Simulation summary

cubic barium stannate (Pm3̄m), Fe on the Sn site, 1 in 8 by DFT-HSE06 -> calculated largest gap near EF 1.863 eV, calculated highest occupied to lowest unoccupied eigenvalue gap 0.000 eV, total magnetic moment per cell 4 μB, max. atomic spin moment ms 3.849 μB; vs experimental value: undoped BaSnO3 (perovskite, Pm-3m): band gap 3.1 eV
Hf₅RuRh₄ (P4/mmm) by PET-MAD-S 1.6 (machine-learned potential) -> E_f -0.88 eV atom⁻¹
Co8N (Fm-3m) by DFT-PBEsol -> lowest q = 0 optical phonon frequency ν_opt (minus sign if imaginary) 119.1 cm^-1
MgHf₂In₃(100) surface (Cmmm), 6.2 Å film by DFT-r2SCAN -> work function φ 4.12 eV
CaMgAg₂Au₃ (C2) by DFT (LDA) (remark: doubtful: it includes the strain energy of another functional's geometry) -> E_f -0.44 eV atom⁻¹
CaPd₂Sn (Pmmn), neutral Pd antisite on the Sn site, 32-atom cell by DFT-PBEsol -> density of states within about 0.4 eV of the Fermi energy 0.429 states/eV per atom
Fr₂CdSe₂ (Ibam), neutral Cd vacancy defect, 30-atom cell by DD-PBE0 -> calculated largest gap near EF 1.792 eV, total magnetic moment per cell 2 μB
K₂RuF₂Cl₄ (C2/m), Ca on the K site, 1 in 8 by DFT-HSE06 -> calculated highest occupied to lowest unoccupied eigenvalue gap 0.295 eV, total magnetic moment per cell 7 μB, max. atomic spin moment ms 1.359 μB
LiMnF₄(010) surface (P2₁/c), 7.0 Å film by DFT-HSE06 -> ionization energy 9.30 eV
InGa3P2As2 (Pmm2), neutral As vacancy (next to 4 Ga), 32-atom cell by DD-r2SCANH -> calculated largest gap near EF 0.413 eV, calculated highest occupied to lowest unoccupied eigenvalue gap 0.000 eV
WReSe₄ (Pmmn) by HSE06+D3(BJ) (remark: doubtful: it includes the strain energy of another functional's geometry) -> E_f -0.38 eV atom⁻¹
Rb₂NaMnH₆(112̄0) surface (P3̄m1), 5.9 Å film by r2SCAN+SOC (remark: doubtful: it includes the strain energy of another functional's geometry) -> surface formation energy 0.26 J m-2
La₂Rh₄CuSn₃ (P4̄m2), neutral Sn antisite on the Rh site (site 3 of 3), 30-atom cell, from the pure elements by DFT-r2SCAN -> ΔEf 0.76 eV
NbRuSi (P6̄2m) by rSCAN -> density of states within about 0.4 eV of the Fermi energy 0.647 states/eV per atom
BaPdInSn₂, (100) surface slab, about 10 Å thick (on the ordered crystal's own axes), with Cd for the outermost In by HSE12s+SOC -> calculated energy gap 0.00 eV
quaternary Heusler TiFeCoSn by AM05 -> density of states within about 0.4 eV of the Fermi energy 0.678 states/eV per atom, spin polarisation near the Fermi level 40.42 %, max. atomic spin moment ms 0.702 μB
CoPtCu (I4mm) by DFT-r2SCAN -> E_f -0.04 eV atom⁻¹
Al₈C₃N₄ (R3̄m), Li on the Al site (next to 1 C and 3 N), 1 in 24 by r2SCAN+rVV10 (remark: doubtful: it includes the strain energy of another functional's geometry) -> substitutional energy 3.19 eV
BaSr₂Cu (R3m), neutral Cu vacancy defect, 28-atom cell by DFT-r2SCAN -> mean radial displacement of the defect's first coordination shell (positive outward) 0.040 Å, largest atomic shift in the host crystal 0.044 Å
Ag₂Te₃Mo₃O₁₆ (C2), neutral Te self-interstitial, 24-atom cell by DFT-HSE06 (remark: doubtful) -> calculated largest gap near EF 1.036 eV; vs experimental value: undoped Ag2Te3Mo3O16 (C2): band gap 2.85 eV
AuCu2In4 (C2/m) by DFT (LDA) (remark: without LO-TO splitting) -> highest phonon wavenumber at q = 0 (without LO–TO splitting) 210 cm^-1
Rb₂AgVSe₄(100) surface (Fddd), 7.4 Å film by DFT-r2SCAN -> max. atomic spin moment ms 2.139 μB
Rb₂VF₂Cl₄ (C2/m) by HSEsol -> calculated energy gap 3.08 eV
Ca₉TeSe₂C₉ (P6̄2m) by MACE-MPA-0 (machine-learned potential) -> E_f -0.63 eV atom⁻¹
Hf2Ti5N7 (R-3m), O substituting for N (site 1 of 4), 3.57% O by DFT-r2SCAN -> density of states within about 0.4 eV of the Fermi energy 0.379 states/eV per atom
Sc₅Ir₃ (P1̄), neutral Ir vacancy defect (9-fold site), 32-atom cell by DFT-HSE06 -> density of states within about 0.4 eV of the Fermi energy 0.571 states/eV per atom
VPt3SSe7 (Pm), neutral Se vacancy (site 6 of 7), 24-atom cell by DFT-r2SCAN -> density of states within about 0.4 eV of the Fermi energy 0.251 states/eV per atom, spin polarisation near the Fermi level 30.42 %, total magnetic moment per cell 2.574 μB, max. atomic spin moment ms 1.448 μB
HfTi₂O₆ (Cm), neutral Ti vacancy defect (site 1 of 2), 36-atom cell, from the pure elements by r2SCAN+rVV10 -> ΔEf 15.93 eV
Rb₃TeF (Pm3̄m) by DFT-r2SCAN -> calculated largest gap near EF 2.792 eV, calculated highest occupied to lowest unoccupied eigenvalue gap 2.792 eV
AlB2-type zirconium diboride, Gd on the Zr site, 1 in 8 by PBEsol+U -> density of states within about 0.4 eV of the Fermi energy 0.109 states/eV per atom, spin polarisation near the Fermi level -3.43 %, total magnetic moment per cell 7.09 μB, max. atomic spin moment ms 6.874 μB
MgHgZn₂Se₄ (Cm) by DFT-HSE06 -> bulk modulus 54 GPa
AgInGeS₄ (I4̄), P on the S site, 1 in 20 by DFT-HSE06 -> substitutional energy 1.85 eV